| crystal | space group | functional | result | measured |
|---|---|---|---|---|
| BaGe2O5 | Pbam | DFT-HSE06 | calculated minimum direct energy gap 3.44 eV; calculated Eg^SOC 2.94 eV; ρ_calc 5.99 g/cm³; ΔE vs. competing phases 207 meV per atom | - |
| β-CdP2 | P43212 | DFT-HSE06 | calculated minimum direct energy gap 2.31 eV | band gap 2.06 eV (single crystal, 300 K) |
| chalcopyrite ZnGeSb2 | - | HSEsol | calculated minimum direct energy gap 0.61 eV; ρ_calc 5.71 g/cm³; ΔE vs. competing phases 18 meV per atom | - |
| Cd2OS | I-42d | DFT-HSE06 | calculated minimum direct energy gap 1.32 eV; ρ_calc 5.58 g/cm³; ΔE vs. competing phases 46 meV per atom | - |
| TaSb3O8 | Pc | DFT-HSE06 | calculated minimum direct energy gap 3.84 eV; calculated Eg^SOC 3.48 eV | - |
| TaTe4I | P-1 | DFT-HSE06 | calculated minimum direct energy gap 0.68 eV | - |
| Cd2TeSe | P-4m2 | DFT-HSE06 | calculated minimum direct energy gap 1.36 eV | - |
| BaSr2P2O8 | R-3m | DFT-HSE06 | calculated minimum direct energy gap 7.50 eV; ρ_calc 4.78 g/cm³; ΔE vs. competing phases 13 meV per atom | - |